Simulation summary

r²SCAN+D3(BJ) predicts that Cs2SnCl5I (space group I4mm) has a total (electronic + ionic) dielectric constant of 6.3.
DFT (r2SCAN) predicts that MgCd2Zn2O5 (space group R3m) (+2% biaxial strain in the (10-10) plane, other dimensions held) has a lowest optical-branch frequency at the BZ center (negative for an imaginary mode) of 38.42 1/cm.
GW (G₀W₀@HSE06) predicts that ferroelectric LiNbO<sub>3</sub> ((11-20) biaxial strain, ε = -0.5%) has a calculated minimum vertical band gap of 5.704 eV. In experiments on unstrained LiNbO3 (R3c), the smallest direct gap is 4.0 eV (single crystal, 298 K, direct transition).
PBEsol+SOC gives CoCu<sub>5</sub> (space group P4/mmm, No. 123) a density of states within about 0.2 eV of the Fermi energy of 0.597 states/eV per atom, a maximum local spin moment of 1.620 μB and a max. abs. orbital moment on a single atom of 0.097 μB.
DFT (r2SCAN) predicts that W<sub>5</sub>Nb<sub>3</sub> (space group Pm, No. 6) has an intrinsic resistivity at 300 K of 49.0 uOhm cm.
DFT-PBEsol gives Y4PdZn2Al (space group R-3m) a density of states within about 0.2 eV of the Fermi energy of 0.626 states/eV per atom, a Hill shear modulus of 34.59 GPa, an aggregate Young's modulus Y (VRH) of 89.86 GPa, a second-order elastic constant C<sub>11</sub> of 124.5 GPa, a second-order elastic constant C<sub>12</sub> of 55.59 GPa and a second-order elastic constant C<sub>13</sub> of 41.74 GPa.
hybrid DFT (HSE06) predicts that FeCuN (space group P4/nmm, No. 129) (remark: doubtful) has a volume per atom of 10.9 Å³/atom.
DFT (r2SCAN) predicts that ZrO2 (space group P42/nmc) (+2% biaxial strain in the (100) plane, other dimensions held) has a strain energy of 9.856 meV per atom and an avg. in-plane stress (+ = tension) of 6.981 GPa.
DSH gives GaAl<sub>2</sub>N<sub>3</sub> (space group P-3m1, No. 164) (pressure: 8 GPa) a calculated E<sub>gap</sub> of 5.15 eV. As measured, GaAl2N3 (alloy, P63mc) has a band gap of 4.87 eV (film, optical transmittance and reflectance).
DFT-PBEsol gives Y<sub>3</sub>Au<sub>2</sub>Ga (space group P4/mmm, No. 123) (uniaxial strain ε = -0.75% along [100]) a lowest optical-branch frequency at the BZ center (negative for an imaginary mode) of 48.32 1/cm.
DFT-PBEsol gives AlZr<sub>2</sub>Ti (space group P4/mmm, No. 123) a ρλ figure of merit for basal-plane transport of 7.768 10⁻¹⁶ Ω m² and a ρλ along the c-axis of 12.35 10⁻¹⁶ Ω m².
DFT-PBEsol predicts that Cs2Hg2Br2ICl3 (space group Pm) has an average ε<sub>∞</sub> of 3.263 and a long-wavelength refractive index n<sub>∞</sub> averaged over polarisation directions of 1.806.
DFT (LDA) gives NbRuBi (space group F-43m) a B<sub>0</sub> of 177 GPa.
hybrid DFT (HSE06) predicts that BaCa<sub>2</sub>LaIr (space group P4/mmm, No. 123) (fixed BaCa<sub>2</sub>LaNi cell) has a density of states within about 0.2 eV of the Fermi energy of 0.673 states/eV per atom.
DFT (r2SCAN) predicts that YGaN<sub>2</sub> (space group P-4m2, No. 115) (uniaxially strained by +1% along [100], zero transverse strain) has an average nearest-neighbor distance ⟨d<sub>NN</sub>⟩ of 2.079 angstrom, a shortest bond length from Ga to its first coordination sphere of 2.025 angstrom and a maximum distance from Ga to its first-shell neighbors of 2.037 angstrom.
evGW@r²SCAN predicts that MgZn2Se3 (space group P31m) has a calculated E<sub>gap</sub> of 3.43 eV.